First-principles data

the Hubbard-I limit (on PBEsol, with multiplets scaled to measurement) run on Ba2EuSbO6 (Fm-3m, no. 225) finished: CT energy (filled bands → 4f) = 3.4 eV, Ln valence from DFT+Hubbard-I = 3